DFT results

compound & space group & system & experiment & method & result \\
\hline
Na1 S2 Sn1 & I$\bar{4}$2m, tetragonal & - & - & r2SCAN & total magnetic moment per atom 0.0 μ_B/atom \\
sulvanite-type Cu$_{3}$TaS$_{4}$ & P$\bar{4}$3m, cubic & temperature: 300, bands: hse06, carriers: electrons, doping: 19 & - & AMSET (r²SCAN's bands fitted to HSE06's, with spin-orbit coupling) & intrinsic electron–polar-phonon scattering rate at 300 K 7.7 per ps \\
Mg1 Pd2 Sn2 & P$\bar{4}$m2, tetragonal & wavelength: 633, thickness: 10 & - & PBEsol & chroma C* 22; solar absorptance of a flat surface 21 %; visible light transmission (VLT) at 10 nm film thickness 48 %; width of the photon-energy range with indefinite permittivity 0.00 eV; reflectance difference between polarizations at 633 nm 5 points \\
Ba3 Ca1 Mo1 O7 & P2/m, monoclinic & - & - & an independent-particle absorption spectrum (r²SCAN, shifted to HSE06's gap) & double refraction for 589 nm light 0.026; real part of the complex refractive index at 589 nm 2.18; calculated energy of the absorption threshold above the fundamental gap 0.37 eV \\
B2 NiGa & Pm$\bar{3}$m, cubic & - & volume 12.02 Å³/atom (diffraction) & PBEsol, at 300 K with vibrations & atomic volume at 300 K with phonon contributions (PBEsol) 12.06 Å³ per atom \\
La1 Nb2 O7 Rb1 & Ima2, orthorhombic & element: Rb & La1 Nb2 O7 Rb1 (P4/mmm): highest zone-centre phonon 930 cm⁻¹ (powder, Raman) & a learned potential, harmonic, on a structure that the potential relaxed and DFT didn't & wavenumber of the lowest-lying q = 0 optical phonon computed with an ML potential (negative for an unstable mode) 14 cm-1; highest Γ-point phonon frequency without LO-TO splitting (machine-learning potential) 950 cm-1; lowest phonon frequency at cell-doubling wavevectors from a machine-learning potential (negative if imaginary) 13 cm-1; MLIP minimum phonon frequency ω$_{min}$ (negative if imaginary, otherwise 0) 0 cm-1; highest phonon frequency from a machine-learned interatomic potential 952 cm-1; average vibrational frequency calculated with a machine-learned force field 329 cm-1 \\
Br8 Ga2 Pd1 & C2/m, monoclinic & - & - & r²SCAN+rVV10 & volumetric mass density 4.31 g/cm3; E$_{compound}$ − E$_{competing}$ phases 1 meV per atom; cohesive energy of the solid 2.80 eV per atom \\
ZrSe2S & P21/m & carriers: electrons & - & derived from a calculation of masses (PBEsol's bands fitted to HSE06's, with spin-orbit coupling) & limited electron density-of-states effective mass (HSE06) 0.61 m_0 \\